DFT-PBEsol run on MgZnHg2SeTe3 in Amm2 finished: configurational energy (Pmm2 ordering taken as zero) = 1.731 meV/atom
DFT-PBEsol run on ZnMn2TiO6 (zinc manganese titanium oxide) in R3, +1.5% biaxial strain in (0001), no Poisson relaxation (remark: doubtful) finished: CBM effective mass = 2.21 m_e
DFT (LDA) run on CuAu-I-type PtMn finished: largest local magnetic moment (spin contribution) = 3.254 μ_B; vs observed: ordered moment 4.3 μB (for Mn, atomically ordered)
MACE-MPA-0 (machine-learned potential) run on Sr5CaO6 (strontium calcium oxide) in C2/m, -1% equibiaxial strain in (010) finished: average volume per atom = 17 Å3/atom
HSEsol run on Na2ZnSnSe4 (sodium zinc tin selenide) in Fmm2 (remark: doubtful: it includes the strain energy of another functional's geometry) finished: relative energy taking the I-42m atomic ordering with 100% unlike-species pairs as zero = 22.88 meV/atom
DFT-PBEsol run on LuScSi2 (lutetium scandium silicide) in Amm2 finished: incompressibility = 105 GPa
MACE-MPA-0 (machine-learned potential) run on Ag3AsO3 in R3c finished: ΔH_f = -0.6 eV per atom
DFT-PBEsol run on CaNi5 in P6/mmm finished: average volume per atom = 13 Å3/atom
DFT-r2SCAN run on Ni9GeSb2 in P4/mmm, uniaxial strain ε = -1% along [001] finished: calculated bandgap energy = 0.0 eV
PET-OMAD-S+D3(BJ) (machine-learned potential) run on Ga3AlTeSe3 in P3m1, pressurized to 4 GPa finished: average volume per atom = 22 Å3/atom
DFT-r2SCAN run on InAlBAs3 in P3m1, P3m1 order with 33% unlike pairs finished: a = 3.907 angstrom, unit cell dimension c = 9.811 angstrom, volumetric mass density = 4.833 g cm⁻³, nearest-neighbor distance averaged over all atoms = 2.311 angstrom
DFT-r2SCAN run on Li7BiO6 (lithium bismuth oxide) in R3 finished: ΔH_f = -1.9 eV per atom
PET-OMat-S (machine-learned potential) run on Hf3Ti5Zn2 intermetallic in Amm2 finished: ΔH_f = -0.1 eV per atom
DFT-PBEsol run on Rh3Co4Ag intermetallic in Pmm2 finished: ΔH_f = 0.2 eV per atom
r2SCAN-L run on CaAuP in P-6m2 finished: D(E) averaged from about 0.2 eV below to about 0.2 eV above E_F = 0.216 states/eV per atom
PET-OMAD-S (machine-learned potential) run on AISe in R-3m, uniaxial strain ε = +2% along [11-20] finished: average volume per atom = 22 Å3/atom; vs observed: unstrained AgInSe2 (I-42d): volume 27.27 Å³/atom (diffraction)